{"compound": "NbNiGe", "space_group": "I4/mmm", "method": "PET-OMat-S (machine-learned potential)", "Debye temperature from elastic constants [K]": 432.7}
{"compound": "In4Sn3GeBi4", "space_group": "Cm", "method": "DFT-PBEsol", "atomic volume [Å^3/atom]": 27.0}
{"compound": "ringwoodite (Mg2SiO4)", "system": "under biaxial strain of +3% in the (110) plane", "expt.": "unstrained Mg2SiO4 (forsterite, Pnma): static permittivity 6.22 (298 K, at 1 MHz)", "method": "DFT (r2SCAN)", "total (electronic + ionic) dielectric constant": 8.5}
{"compound": "SnAu", "space_group": "R-3m", "method": "PET-MAD-S 1.6 (machine-learned potential)", "energy per atom referenced to the P63/mmc structure [meV per atom]": 74.48}
{"compound": "GaZn2Rh4Hf", "space_group": "P4/mmm", "method": "TM", "atomic volume [Å^3/atom]": 14.1}
{"compound": "Pt4Cu", "space_group": "I4/m", "system": "under biaxial strain of -0.8% in the (001) plane", "method": "DFT (r2SCAN)", "atomic volume [Å^3/atom]": 14.6}
{"compound": "ordered Sn0.25Ge0.5Si0.25O2", "space_group": "Immm", "method": "DFT (r2SCAN)", "a [angstrom]": 5.832, "unit-cell parameter b [angstrom]": 6.238, "c [angstrom]": 6.378, "mass density [g/cm^3]": 6.011, "average nearest-neighbor distance ⟨d_NN⟩ [angstrom]": 1.846}
{"compound": "Lu2CCl2", "space_group": "R-3m", "system": "under 4.5 GPa", "method": "r2SCAN+D3(BJ)", "lowest zone-centre optic mode frequency (negative when imaginary) [cm^-1]": 99.23}
{"compound": "TiWMo2Si8", "space_group": "Pmmm", "method": "r2SCAN+SOC", "atomic volume [Å^3/atom]": 13.5}
{"compound": "Ir6Hf3InMg2", "space_group": "Immm", "method": "DFT (r2SCAN)", "lowest zone-centre optic mode frequency (negative when imaginary) [cm^-1]": 90.42}
{"compound": "α-quartz SiO2", "expt.": "band gap 8.6 eV (XPS valence edge plus core-level electron energy loss onset)", "method": "r2SCAN+rVV10", "calculated band gap [eV]": 6.50}
{"compound": "Pd2CuSn4", "space_group": "R-3m", "method": "DFT-PBEsol", "bulk modulus B_0 [GPa]": 96}
{"compound": "sinoite (Si2N2O)", "system": "under biaxial strain of +1.5% in the (001) plane", "method": "DFT-PBEsol", "remark": "without LO-TO splitting", "top zone-centre optical mode [cm^-1]": 1031}
{"compound": "ZnHf2N", "space_group": "P6_3/mmc", "system": "under 3 GPa", "method": "DFT-PBEsol", "lowest zone-centre optic mode frequency (negative when imaginary) [cm^-1]": 49.14}
{"compound": "BiY3O4Se2", "space_group": "Amm2", "method": "DFT-PBEsol", "longitudinal wave velocity of the polycrystalline aggregate [km s⁻¹]": 4.478, "polycrystalline transverse sound velocity [km s⁻¹]": 2.274, "Debye temperature from elastic constants [K]": 293.0}
{"compound": "Mg3AlGaSe6", "space_group": "R3m", "system": "-1.5% uniaxial strain along [1-100]", "method": "r2SCAN+D3(BJ)", "elastic strain energy [meV per atom]": 0.891, "uniaxial stress (+ tensile, − compressive) [GPa]": -0.800}